Simulation summary

AM05 run on CaCl2 (space group Fm-3m), +2% biaxial strain in the (001) plane finished: average volume per atom = 26 A^3/atom; vs measured: unstrained CaCl2 (Pnnm): volume 28.09 Å³/atom (diffraction)
HSE06@PBE run on GST-124 (GeSb2Te4), 2D sheet finished: computed band gap E_g = 0.7 eV
PBE+D3(BJ) run on beta-InSe (space group P63/mmc) finished: average volume per atom = 30 A^3/atom
PBEsol run on titanium(III) nitride (TiN), at the lattice parameters of TiC finished: density of states N(E) averaged over approximately E_F ± 0.2 eV = 0.438 states/eV per atom, average electron speed at the Fermi level = 6.882 10⁵ m/s, Hill shear modulus = 169.2 GPa, polycrystalline Young's modulus (Hill) = 407.4 GPa, single-crystal elastic constant C11 = 476.6 GPa, single-crystal elastic constant C12 = 106.3 GPa; vs measured: unstrained TiN (Fm-3m): shear modulus 210 GPa (polycrystal, 298 K), Young's modulus 440 GPa; unstrained TiN (cubic, Fm-3m): C11 625 GPa, C12 165 GPa
PBEsol run on ordered Zr0.5Ti0.5O2 (space group P-4m2, tetragonal) (remark: doubtful: it includes the strain energy of another functional's geometry) finished: heat of formation = -3.2 eV/atom; vs measured: ZrTiO4 (Pbcn): formation enthalpy -2024.1 kJ/mol (298 K)
LDA run on lithium metatantalate (LiTaO3) (space group P4/mbm, tetragonal) finished: average volume per atom = 11 A^3/atom; vs measured: LiTaO3 (R3c): volume 10.56 Å³/atom (diffraction)
PBEsol run on MnGa2GeO6 (space group P-6m2) finished: average volume per atom = 11 A^3/atom
r2SCAN run on C15 Ir2Y finished: density = 14.62 g/cm³, ⟨d_NN⟩ = 2.822 Å, length of lattice vector a = 7.548 Å, avg. NN distance at the Ir site (6 neighbors) = 2.669 Å; vs measured: a = 7.518 Å (C15)
HSE06@PBE run on Ge3Si3N8 (space group Cc), at 20 GPa finished: computed E_g^dir = 5.863 eV
PBE run on PdPtMn2 (space group Pmmm, orthorhombic), +3.6% strain along the [100] axis, no transverse cell relaxation finished: magnetic moment = 0.0 Bohr magnetons per atom
MACE-MPA-0 (machine-learned potential) run on TaNb7P8 (space group P2/m) finished: lowest optical-branch frequency at the BZ center (negative for an imaginary mode) = -108.5 cm⁻¹
PBEsol run on copper cobaltite (CuCo2O4) (space group R3m, rhombohedral), uniaxial strain ε = +3% along [0001] finished: length of lattice vector a = 5.589 Å, lattice constant c = 14.53 Å, density = 6.218 g/cm³, ⟨d_NN⟩ = 1.892 Å, smallest first-neighbour distance of copper = 1.934 Å, maximum first-shell Cu–neighbour separation r_max = 2.018 Å
PBE run on ruthenium diboride (RuB2) (space group Pmmn, orthorhombic) finished: lowest optical-branch frequency at the BZ center (negative for an imaginary mode) = 132.1 cm⁻¹
WC run on lead niobate (PbNb2O6) (space group R3, rhombohedral) (remark: doubtful: it includes the strain energy of another functional's geometry) finished: heat of formation = -2.4 eV/atom
r2SCAN run on Cs2Ag2TiTe4 (space group P42/mcm) (remark: doubtful: it includes the strain energy of another functional's geometry) finished: heat of formation = -0.9 eV/atom
revPBE run on Ni2PtFe (space group Pmma, orthorhombic) finished: density of states N(E) averaged over approximately E_F ± 0.2 eV = 0.742 states/eV per atom, spin polarisation near the Fermi level = -55.29 %, maximum local spin moment = 3.064 μ_B